Simulation summary

With PBE0@PBE, we obtain for a two-dimensional structure of BiSb5Te9 an electron affinity of 4.01 eV.

Calculations on ordered AlP0.625As0.375 [Pm] with r2SCAN (remark: doubtful: it includes the strain energy of another functional's geometry) yield a formation energy of -0.69 eV/atom.

Calculations on GeSSe [P3m1] with PBE+D3(BJ) yield a shear modulus (Hill average) of 22.68 GPa, a Young's modulus (Hill average) of 57.04 GPa, an elastic constant C11 of 129.4 GPa, an elastic constant C12 of 42.85 GPa, an elastic constant C13 of 14.81 GPa and an elastic constant C33 of 33.71 GPa.

Calculations on Fe7Pt [Cmmm] with MACE-MPA-0 (machine-learned potential) yield a volume of 12.5 Å³/atom.

Calculations on Sn2GeTe3 [P-3m1] (+2% biaxial strain in the (0001) plane, other dimensions held) with PBE (remark: doubtful: the gap is so narrow that the bands may be crossed or inverted) yield a calculated smallest direct gap of 0.100 eV.

With rev-vdW-DF2, we obtain for Ca3SnI8 [P3m1] (+0.5% biaxial strain in the (0001) plane) (remark: doubtful) a hole mass (harmonic mean over directions) of 2.644 m_e.

Calculations on ordered Ge0.5Si0.5O2 [Cmmm] (-2.4% uniaxial strain along [100]) with PBE yield a calculated smallest direct gap of 2.812 eV.

Calculations on LaAuO2 [R-3m] with revPBE+D3(BJ)+U yield a volume of 19.2 Å³/atom.

Calculations on Na2Nb2O3Se3 [R3] (on the lattice of Na2Nb2O3S3) with PBE yield a calculated band gap of 0.43 eV.

As measured, unstrained Lu2O3 (I213) has a volume of 13.94 Å³/atom (diffraction). With PBEsol, we obtain for hexagonal lutetium(III) oxide (-1.5% biaxial strain in the (0001) plane) a volume of 12.4 Å³/atom.

With PBE, we obtain for copper(II) tungstate [P-1] (-1.5% biaxial strain in the (010) plane) a magnetic moment of 0.17 μB/atom.

Calculations on Ti3GeO8 [Cm] (-3% biaxial strain in the (100) plane) with PBEsol yield a longest distance from Ti to its first shell of neighbours of 2.077 Å and a strain normal to the (100) plane of 4.359 %.

Calculations on a two-dimensional structure of nickel dibromide (on the lattice of NiCl2) with PBE yield an electron affinity of 4.98 eV.

Calculations on Cr3MoAs4 [P2/m] with rev-vdW-DF2 yield a density of states within about 0.2 eV of the Fermi level of 0.742 states/eV per atom, a spin polarisation near the Fermi level of 25.79 % and a largest spin moment on one atom of 2.546 μB.

Calculations on Sr2ZrRuO6 [I4/m] (+0.8% uniaxial strain along [001]) with PBEsol yield a density of states within about 0.2 eV of the Fermi level of 0.261 states/eV per atom, a spin polarisation near the Fermi level of -94.89 %, a largest spin moment on one atom of 1.062 μB, an energy relative to the unstrained cell of 0.807 meV/atom and a uniaxial stress, positive in tension of 2.436 GPa.

With LDA, we obtain for Cu3Co3Ni4 [P4mm] (remark: doubtful: it includes the strain energy of another functional's geometry) a formation energy of 0.08 eV/atom.

Calculations on NbMo2 [Fmmm] with PBEsol yield a bulk modulus of 248 GPa.

Calculations on ordered Hg0.5Zn0.5S [P6_3mc] with PBE+U yield a hole mass (harmonic mean over directions) of 0.230 m_e.

With PBE+D3(BJ), we obtain for ordered Ta0.25Nb0.75S2 [P3m1] a formation energy of -1.19 eV/atom.

When unstrained AgBiSe2 (P-3m1) is measured, the density is 7.95 g/cm³ (300 K, X-ray density). When unstrained AgBiSe2 (R-3m) is measured, a = 4.165, c = 19.793 Å (diffraction). Calculations on beta-silver bismuth diselenide (+1.2% uniaxial strain along [11-20]) with PBEsol yield a lattice constant a of 4.136 Å, a lattice constant c of 19.16 Å, a density of 8.271 g/cm³, a mean distance to the nearest neighbour of 2.835 Å, a shortest distance from Se to its first shell of neighbours of 2.797 Å and a longest distance from Se to its first shell of neighbours of 2.955 Å.

Calculations on In3P2Sb [I-4m2] with PBEsol yield a density of 5.172 g/cm³, a mean distance to the nearest neighbour of 2.609 Å, a lattice constant a of 4.317 Å, a lattice constant c of 18.20 Å and a mean distance from the P site to its 4 nearest neighbours of 2.578 Å.

Calculations on Mg3PSb [P3m1] (at 2 GPa) with GW (G0W0 from LDA) yield a calculated smallest direct gap of 1.219 eV.

With PBE, we obtain for rutile GeO2 [P42/mnm] (+1.5% biaxial strain in the (001) plane) a lowest optical phonon at the zone centre (negative if imaginary) of 156.7 cm⁻¹.

With WC, we obtain for Cu2PbPAs [P4mm] a calculated band gap of 0.00 eV.

Calculations on K2TaNbO6 [Amm2] with PBEsol yield a volume of 12.7 Å³/atom.

With MACE-MPA-0 (machine-learned potential), we obtain for TiNb2N3 [Immm] a volume of 10.5 Å³/atom.

Calculations on ordered CuIn0.5Ga0.5O2 [P2/m] with MACE-MPA-0 (machine-learned potential) yield a bulk modulus of 129 GPa.

Calculations on ordered Mg0.4Zn0.6O [R3m] with PBEsol yield a formation energy of -1.97 eV/atom.

Calculations on Ru2NiCo [R-3m] with PET-OMat-S (machine-learned potential) yield a bulk modulus of 224 GPa.

In experiments on InF3 (R-3c), the band gap is 8.2 eV. With GW (G0W0 from PBEsol), we obtain for indium(III) fluoride [Pm-3m] a calculated band gap of 7.09 eV.

Calculations on Ag3Cu3Sn2 [Amm2] (-1.6% biaxial strain in the (001) plane) with PBEsol yield a longest distance from Ag to its first shell of neighbours of 3.147 Å and a strain normal to the (001) plane of 2.195 %.

Experimentally, unstrained Ru2Si3 (P-4c2) has a volume of 13.47 Å³/atom (diffraction). Calculations on tetragonal Ru2Si3 [P-4c2] (+0.75% biaxial strain in the (001) plane) with SevenNet-l3i5 (machine-learned potential) yield a volume of 14.1 Å³/atom.